Simulation summary

formula & space group & experimental value & theory & result \\
\hline
PoTh & P-6m2, no. 187 & - & r²SCAN+rVV10 & average volume per atom 33.4 Å^3/atom \\
GaGeP & P3m1 & - & r²SCAN & average volume per atom 21.1 Å^3/atom \\
AgIMnO6 & P312, no. 149 & - & r²SCAN+U & average volume per atom 12.6 Å^3/atom \\
LaO2Rb & R-3m, no. 166 & - & r²SCAN, of the electrons alone, at long wavelengths & refractive index n 1.878; birefringence magnitude 0.152 \\
Al2Li2S6Si & Fdd2, no. 43 & - & r²SCAN & r2SCAN-calculated ε_inf 4.12 \\
L-FMg2N & - & volume = 11.00 Å³/atom (diffraction) & r²SCAN+D3 & average volume per atom 10.8 Å^3/atom \\
KOTe2Ti2 & P4/mmm, no. 123 & - & r²SCAN & computed energy band gap 0.00 eV \\
Ba2NbO6Tl & Fm-3m, no. 225 & - & an optimally tuned hybrid (PBE-based) & tuned amount of Fock exchange in the short range 20.5 %; spread of the Wannier function used for tuning 1.66 Å² \\
AlLaLi2 & Fm-3m, no. 225 & - & r²SCAN & net magnetization 0.00 μB per atom \\
SrPbBi & P63/mmc & - & r²SCAN & calculated density 8.00 g cm⁻³; energy above the convex hull of competing phases 182 meV atom⁻¹; crystal binding energy relative to isolated atoms 2.80 eV/atom; density of states at the Fermi energy 0.65 per eV per atom \\
AcAu3 & Fm-3m & - & r²SCAN & average volume per atom 24.1 Å^3/atom \\
Mg2RhSr2 & P4/nmm, no. 129 & - & r²SCAN & total solar absorptance of a smooth, flat surface 35 %; Q_LSP (−ε′/ε″) at 633 nm 0.75; R(633 nm) 61 %; T_vis (daylight, 10 nm thick film) 48 %; reflectance difference between polarizations at 633 nm 11 points; mean imaginary relative permittivity ε″ due to interband transitions in the 800–2500 nm range 27.4 \\